CeZr in R-3m, #166, biaxially strained by +1.5% in the (0001) plane
functional: GGA-PBE
volume: 25.9 Å³ per atom

CaCu5-type YCu5 in P6/mmm, -1% biaxial strain in the (0001) plane
functional: PET-OMat-S (machine-learned potential)
volume: 14.7 Å³ per atom
observed: unstrained YCu5 (P6/mmm): volume 14.76 Å³/atom (diffraction)

LaAlGe in I4_1md, #109
functional: GGA-PBEsol
remark: doubtful: it includes the strain energy of another functional's geometry
formation energy: -0.74 eV per atom

W3TeO12 in Pmmm
functional: GGA-PBEsol
computed smallest direct gap: 1.203 eV

marcasite-type RuSb2
functional: PET-OMAD-S (machine-learned potential)
volume: 21.0 Å³ per atom
observed: volume 21.05 Å³/atom (diffraction)

CdMnTe2 in Cm, #8, under uniaxial strain of -0.75% in the [010] direction
functional: PW91
magnetic moment: 0.00 μB per atom

Ruddlesden-Popper Ba2SnO4 in I4/mmm, #139, biaxially strained by -1.5% in the (001) plane
functional: PET-OMat-S (machine-learned potential)
remark: without LO-TO splitting
highest zone-center phonon: 609 cm⁻¹

TiNb2TaC4 in P2/m, #10
functional: PET-MAD-S 1.6 (machine-learned potential)
lowest optical phonon at the zone centre (negative if imaginary): 105.6 cm⁻¹

Hf3ZrS6Se2 in Cm, #8, biaxially strained by +2.4% in the (100) plane
functional: PBE+D3(BJ)
lattice constant a: 24.03 Å
lattice constant b: 3.726 Å
lattice constant c: 6.436 Å
density: 5.839 g/cm³
mean distance to the nearest neighbour: 2.576 Å
shortest distance from Hf to its first shell of neighbours: 2.552 Å

Ga3Te2Se, nanosheet
functional: PBE0@PBE
computed band gap: 2.71 eV

Co3PtSi4 in R3, #146
functional: GGA-PBE
lattice constant a: 6.413 Å
lattice constant c: 7.959 Å
density: 8.509 g/cm³
mean distance to the nearest neighbour: 2.364 Å
shortest distance from Pt to its first shell of neighbours: 2.436 Å
longest distance from Pt to its first shell of neighbours: 2.806 Å

GaBNP in P-6m2, #187
functional: r2SCAN+D3(BJ)
volume: 16.5 Å³ per atom